First-principles data

When MoSeTe in R3m is calculated with PBE0@PBE, the calculated band gap Eg is 1.57 eV.
We ran DFT (PBE) on MoNbVSi6 in P2 and found that its mean bond length between the Mo site and its 10 nearest neighbours is 2.652 Å.
When Si2Mo2CN in Cmmm is calculated with MACE-MPA-0 (machine-learned potential) (remark: doubtful: it relaxed to a cell whose proportions differ from the given one's by over 8%; without LO-TO splitting), the ω_max(Γ) is 574 1/cm.
Experimentally, SiO2 (P3221) has a volume of 13.03 Å³/atom (diffraction). We ran PBE+D3(BJ) on beta-cristobalite SiO2 in I-42d and found that its cell volume per atom is 14.7 Å³ per atom.